Sr<sub>2</sub>SnTiO<sub>6</sub> (I4/m); DFT-PBEsol; ΔH<sub>f</sub> -2.80 eV per atom
Ti<sub>4</sub>Nb<sub>4</sub>Si<sub>5</sub>Ge<sub>3</sub> (Pm); DFT-PBE (remark: doubtful: it includes the strain energy of another functional's geometry); ΔH<sub>f</sub> -0.40 eV per atom
Ta<sub>2</sub>O<sub>5</sub> (Cmmm), +2% uniaxial strain along [010]; DFT-PBE; unit cell dimension a 3.828 Å; lattice constant b 13.41 Å; c-axis length 3.890 Å; crystallographic density D<sub>x</sub> 7.347 g/cc; mean nearest-neighbor separation 1.953 Å; min. O–1NN distance 1.929 Å; vs lab value: unstrained Ta2O5 (phase not stated): density = 8.2 g/cm³ (printed as specific gravity)
InAlO<sub>3</sub> (R-3c); DFT-PBE; computed band-gap energy 2.25 eV
theta-Al<sub>2</sub>O<sub>3</sub>, -1% uniaxial strain along [001]; HSE06@PBE; computed minimum direct band gap 6.800 eV; vs lab value: unstrained Al2O3 (α, R-3c): band gap = 8.7 eV (single crystal)
Nb<sub>2</sub>TiPdSi<sub>4</sub> (Pm); MS2; average volume per atom 15.0 Å³ per atom
SnSi<sub>2</sub>O<sub>6</sub> (C2), at 4 GPa; GLLB-SC; electron effective mass m* 0.57 m_0
CaMgOS (P2<sub>1</sub>/m), Pm order with 50% unlike pairs; BLYP; average volume per atom 16.6 Å³ per atom
MgZn<sub>5</sub>O<sub>6</sub> (Cm), -3% uniaxial strain along [100]; DFT-PBE; electron effective mass m* 0.19 m_0
SrRuN<sub>2</sub> (P4/nmm); optB88-vdW; lowest ω<sub>opt</sub>(Γ) (< 0 if imaginary) 85.50 1/cm
Na<sub>2</sub>Ca<sub>2</sub>V<sub>3</sub>O<sub>10</sub> (I4/mmm); PBE+U; unit cell dimension a 3.797 Å; c-axis length 27.42 Å
Fe (Fm-3m); DFT-PBEsol (remark: doubtful); second-order elastic constant C<sub>44</sub> 275.7 GPa; polarization-averaged intraband plasma energy 8.507 eV; bulk resistivity × MFP, directional mean 3.105 10⁻¹⁶ Ω m²; Hill-averaged Poisson ratio 0.247; speed of sound (longitudinal, polycrystalline) 7.879 km s⁻¹; aggregate shear-wave velocity V<sub>S</sub> 4.565 km s⁻¹; vs lab value: Fe (Im-3m): plasma energy = 4.09 eV (Drude fit by eye to infrared optical constants), longitudinal speed of sound = 5.95 km/s (polycrystal, 295 K), transverse speed of sound = 3220 m/s; Fe (α, Im-3m): Poisson's ratio = 0.29 (298 K)
B2 NiAl; rSCAN; mean density of states in a window of roughly ±0.2 eV centred on E<sub>F</sub> 0.401 states/eV per atom; average Fermi velocity 7.558 10⁵ m/s; polycrystalline shear modulus in the Voigt-Reuss-Hill approximation 79.11 GPa; VRH-averaged elastic modulus E 206.4 GPa; second-order elastic constant C<sub>11</sub> 225.5 GPa; second-order elastic constant C<sub>12</sub> 151.6 GPa; vs lab value: shear modulus = 71.5 GPa (polycrystal, 295 K), Young's modulus = 184 GPa (single crystal, aggregate average of measured single-crystal constants), C11 = 199 GPa, C12 = 135.4 GPa (single crystal)
TaNb2N3 (P-6m2); DFT-PBE; mean density of states in a window of roughly ±0.2 eV centred on E<sub>F</sub> 0.090 states/eV per atom
BaFe<sub>2</sub>P<sub>2</sub>I<sub>2</sub> (Immm), spins ferromagnetic; DFT-PBE; net spin moment 0.34 μB/atom
SbInNi<sub>2</sub>O<sub>6</sub> (R3), +3% biaxial strain in the (0001) plane; DFT-PBE; net spin moment 0.00 μB/atom
alpha-Sn (Fd-3m); WC; bulk modulus K 42 GPa; vs lab value: bulk modulus = 43 GPa (diamond cubic (alpha))
Ti<sub>2</sub>TaNi<sub>6</sub>Pt<sub>3</sub> (Pmm2); PET-OMat-S (machine-learned potential) (remark: without LO-TO splitting); highest Γ-point phonon frequency 284 1/cm
defect chalcopyrite CdGa2Se4 (I-4), +3% biaxial strain in the (001) plane; DFT-r2SCAN; harmonic mean of the directional hole effective masses 0.657 m_0; strain energy per atom 5.743 meV/atom; avg. in-plane stress (+ = tension) 1.144 GPa
Sr2HfNbO6 (P4/m, No. 83); DFT-PBEsol; crystallographic density D<sub>x</sub> 6.844 g/cc; mean nearest-neighbor separation 2.146 Å; unit cell dimension a 5.671 Å; c-axis length 4.094 Å; average Nb-site bond length (6 nearest neighbors) 2.028 Å
Hf<sub>2</sub>TaNbN<sub>4</sub> (P-6m2), P-6m2 order with 40% unlike pairs; PET-MAD-S 1.6 (machine-learned potential); energy per atom referenced to the P3m1-ordered phase with 20% unlike pairs -20.18 meV/atom
As<sub>2</sub>O<sub>3</sub> (Pccn); HSE03; computed minimum direct band gap 3.775 eV; vs lab value: As2O3 (monoclinic, P21/c): band gap = 4.0 eV
TiGeO<sub>4</sub> (Pmmm), +1% uniaxial strain along [100]; GLLB-SC; harmonic mean of the directional hole effective masses 1.533 m_0
Al<sub>4</sub>P<sub>3</sub>As (Cm); GLLB-SC (remark: doubtful); electron effective mass m* 0.33 m_0
Mn<sub>9</sub>InGa<sub>2</sub> (P-62m); DFT (LDA); net spin moment 0.28 μB/atom
CrTe2, sheet, +0.8% uniaxial strain along a shortest lattice vector; DFT-PBEsol; mean density of states in a window of roughly ±0.2 eV centred on E<sub>F</sub> 0.627 states/eV per atom; spin polarization around the Fermi energy 70.49 %; largest local spin magnetic moment μ<sub>spin</sub> 2.463 μB; strain energy per atom 0.182 meV/atom; 2D uniaxial stress σ (positive in tension) 0.327 N/m
Ti3MoRuCo (P4mm), +1% biaxial strain in the (001) plane, other dimensions held; DFT-PBE; mean density of states in a window of roughly ±0.2 eV centred on E<sub>F</sub> 0.779 states/eV per atom; spin polarization around the Fermi energy -5.04 %; largest local spin magnetic moment μ<sub>spin</sub> 0.615 μB; strain energy per atom 3.306 meV/atom; avg. in-plane stress (+ = tension) 4.144 GPa
ZnCdTe2 (P-4m2), at 4.5 GPa; PBE+D2; average volume per atom 28.6 Å³ per atom
hexagonal GaP, -2.4% uniaxial strain along [0001]; GW (G₀W₀@PBE); computed minimum direct band gap 1.752 eV; vs lab value: GaP (P63mc): band gap = 2.19 eV (nanostructure, film, 10 K, photoluminescence excitation)
Ca2Cu (Pnma), +3.6% uniaxial strain along [100]; DFT-PBEsol; average volume per atom 29.4 Å³ per atom
In<sub>3</sub>Al<sub>3</sub>N<sub>4</sub>As<sub>2</sub> (P3m1), -0.75% biaxial strain in the (0001) plane; LAK; computed band-gap energy 0.00 eV
Zr<sub>2</sub>NO (R-3m); DFT-PBE; mean density of states in a window of roughly ±0.2 eV centred on E<sub>F</sub> 0.387 states/eV per atom; average Fermi velocity 7.109 10⁵ m/s